DFT results

crystal	space group	expt.	theory	remark	result
InRbAs₄	C2	-	HSE06	-	computed direct gap Eg^dir 1.76 eV
Al₄Zn₃BeSb₄Te₄	Pm	-	HSE06	-	computed direct gap Eg^dir 1.88 eV
AlGaOs	Fdd2	-	r2SCAN	-	computed direct gap Eg^dir 1.18 eV
MgGa2GeSb4	I-4	-	HSE06	-	computed direct gap Eg^dir 0.24 eV
PdSi3P4	I-42m	-	HSE06	-	computed direct gap Eg^dir 1.25 eV
pyrochlore Pb2Ta2O7	Fd-3m	-	r2SCANh	-	computed direct gap Eg^dir 2.57 eV; computed fundamental gap including spin–orbit effects 2.49 eV; density ρ 9.64 g/cc; formation energy with respect to competing phases 76 meV atom⁻¹
SnAl₂GaKP₄	P6₃mc	-	HSE06	-	computed direct gap Eg^dir 1.84 eV
WMoO6	P-1	-	HSE06	-	computed direct gap Eg^dir 2.85 eV; computed fundamental gap including spin–orbit effects 2.84 eV
Sn8Ge3Si	P-4	-	HSE06	-	computed direct gap Eg^dir 1.06 eV
chalcopyrite ZnSiAs₂	-	smallest direct gap = 2.12 eV (300 K, reflectance spectra), band gap = 1.7 eV (chalcopyrite, 298 K), density = 4.7 g/cm³ (chalcopyrite)	HSE06	-	computed direct gap Eg^dir 1.79 eV; computed fundamental gap including spin–orbit effects 1.72 eV; density ρ 4.66 g/cc; formation energy with respect to competing phases -92 meV atom⁻¹
Ba2InNpS6	P21/c	-	HSE06	-	computed direct gap Eg^dir 1.15 eV
ordered Ga₀.₇₅Al₁.₂₅O₃	P1	-	HSE06	-	computed direct gap Eg^dir 5.56 eV; computed fundamental gap including spin–orbit effects 5.44 eV; density ρ 4.58 g/cc; formation energy with respect to competing phases 8 meV atom⁻¹
Cs₃AsTe₃	R3m	-	HSE06	-	computed direct gap Eg^dir 1.52 eV
Ta₃HfCu₃O₁₁	R-3c	-	r2SCAN+U	-	computed direct gap Eg^dir 2.63 eV
orthorhombic InS	Pnnm	smallest direct gap = 2.58 eV (orthorhombic, single crystal, 10 K, optical absorption)	HSE06	-	computed direct gap Eg^dir 2.44 eV
WO3	P-3c1	WO3 (P21/c): smallest direct gap = 3.5 eV (direct optical gap, photoelectrochemical), density = 7.16 g/cm³ (specific gravity)	HSE06	-	computed direct gap Eg^dir 3.29 eV; density ρ 6.77 g/cc; formation energy with respect to competing phases 8 meV atom⁻¹
BHSe	Pnnm	-	HSE06+D3	-	computed direct gap Eg^dir 4.10 eV; density ρ 3.91 g/cc
Al₂MnO₄ spinel	Fd-3m	-	r2SCAN+U	-	computed direct gap Eg^dir 3.69 eV
Ca₄GeN₄	I-4	-	r2SCANh	-	computed direct gap Eg^dir 1.29 eV; density ρ 2.78 g/cc; formation energy with respect to competing phases 333 meV atom⁻¹
Sr2AgSc2Ge2VO12	Ibca	-	r2SCAN	-	computed direct gap Eg^dir 1.98 eV
ordered Hg₀.₅Cd₀.₅Te	P2₁3	-	HSE06	-	computed direct gap Eg^dir 0.19 eV
ordered CsHg₀.₇₅Zn₀.₂₅GaTe₃	C2/c	-	HSE06	-	computed direct gap Eg^dir 1.74 eV
Sn₄O₇	P4₂/m	-	HSE06	-	computed direct gap Eg^dir 1.68 eV
wolframite-type TaGaO₄	P2/c	band gap = 4.61 eV (powder, diffuse reflectance)	HSE06	-	computed direct gap Eg^dir 5.38 eV; computed fundamental gap including spin–orbit effects 5.17 eV
V₂Be₃O₈	P-4	-	HSE06	-	computed direct gap Eg^dir 4.82 eV
NdTa7O19	P1	-	HSE06	4f levels left out	computed direct gap Eg^dir 4.62 eV
GeRe₂O₆	P-31m	-	HSE06	-	computed direct gap Eg^dir 1.08 eV
YHfN2Cl	P3m1	-	HSE06	-	computed direct gap Eg^dir 3.33 eV
MgF2	Pbcn	MgF2 (P42/mnm): band gap = 12.0 eV; MgF2 (sellaite, P42/mnm): density = 3.15 g/cm³ (given as specific gravity)	HSE06	-	computed direct gap Eg^dir 9.58 eV; density ρ 3.19 g/cc; formation energy with respect to competing phases 9 meV atom⁻¹
Cs2NaInSb2	Ibam	-	HSE06	-	computed direct gap Eg^dir 1.39 eV; computed fundamental gap including spin–orbit effects 1.10 eV
gamma-SmB₃O₆	-	-	HSE06	4f levels left out	computed direct gap Eg^dir 7.25 eV
PbFCl-type CaHBr	-	-	HSE06	-	computed direct gap Eg^dir 5.20 eV; computed fundamental gap including spin–orbit effects 5.15 eV